r²SCAN+SOC run on Hf3CuC(110) (space group No. 63), 12.6 Å film finished: work function Φ = 3.20 eV
r2SCAN meta-GGA run on Sr3TaNbO8 (space group No. 160) finished: median photon energy of the optical transitions = 9.127 eV
HSE06 hybrid DFT run on TiMo3S7Te (space group P3m1), Sc substituting for Mo (site 3 of 3), 1 in 9 finished: total spin magnetic moment of the cell = 2.426 μB, largest atomic spin magnetic moment = 0.500 μB
HSE06 hybrid DFT run on Fe4Al3, (001) film, about 10 Å thick ({100} on the underlying cubic axes), with Si for the outermost Al finished: magnetic moment per atom = 1.55 Bohr magnetons per atom
PET-OMat-S (machine-learned potential) run on FeCoNi2 (space group P-3m1) finished: E_f = 0.00 eV/atom
HSE06 hybrid DFT run on Pb4CdSeS2Te2 (space group No. 12) finished: mean Se–neighbor distance (6 nearest neighbors) = 2.994 Å, mean S–neighbor distance (6 nearest neighbors) = 2.971 Å
DFT-LDA run on Pb5S2SeTe2(010) (space group No. 44), 12.4 Å film finished: calculated band-gap energy = 1.01 eV
HSE06 hybrid DFT run on HfTi2O (space group Cmmm), (100) surface, 4.6 Å film (remark: doubtful: it includes the strain energy of another functional's geometry) finished: surface formation energy = 1.97 J/m^2
r2SCAN meta-GGA run on ZnIn8 (space group I4/mmm), (101) surface, 8.2 Å film finished: work function Φ = 3.97 eV
MACE-MPA-0 (machine-learned potential) run on Sr2Mg2SiGe (space group No. 99), neutral antisite magnesium on the germanium sublattice, 24-atom cell, from the pure elements finished: energy of formation = 2.26 eV
r²SCAN+SOC run on β-UNiO4, neutral antisite nickel on the uranium sublattice, 24-atom cell finished: total spin magnetic moment of the cell = 6.005 μB, largest atomic spin magnetic moment = 1.257 μB, largest magnitude of the atomic orbital moment μL = 0.064 μB
optB88-vdW run on NiSn2 (space group No. 225), neutral tin self-interstitial, 24-atom cell, Sn-rich (remark: doubtful) finished: energy of formation = 3.17 eV
MS1 run on NbPd (space group No. 12) (remark: doubtful: it includes the strain energy of another functional's geometry) finished: E_f = -0.30 eV/atom
GGA-PBEsol run on La2MnPt3As4 (space group No. 115), neutral antisite platinum on the arsenic sublattice (site 3 of 3), 30-atom cell, from the pure elements (remark: not the ground state) finished: energy of formation = 1.24 eV
HSE03 run on Mo3Pd2N (space group P4132), (001) surface, 8.5 Å film (remark: doubtful: it includes the strain energy of another functional's geometry) finished: surface formation energy = 2.71 J/m^2
r2SCAN meta-GGA run on C15 ScAl2 (space group No. 227) finished: lattice parameter a = 7.555 Å; vs experiment: a = 7.58 Å (powder XRD)